DFT results

Formula	Space group	Theory	Debye temperature derived from elastic moduli [K]	measured
B2 YZn	Pm-3m, cubic	DFT (PBEsol)	289.7	Debye temperature = 306.8 K (single crystal, from elastic constants, single-crystal elastic constants)
tetragonal NiAgCu2	P4/mmm, tetragonal	DFT (r2SCAN)	325.9	-
rhombohedral AlTaC2	R-3m, rhombohedral	DFT (PBEsol)	608.2	-
In3PSb2	Imm2	PET-OMAD-S (machine-learned potential)	207.4	-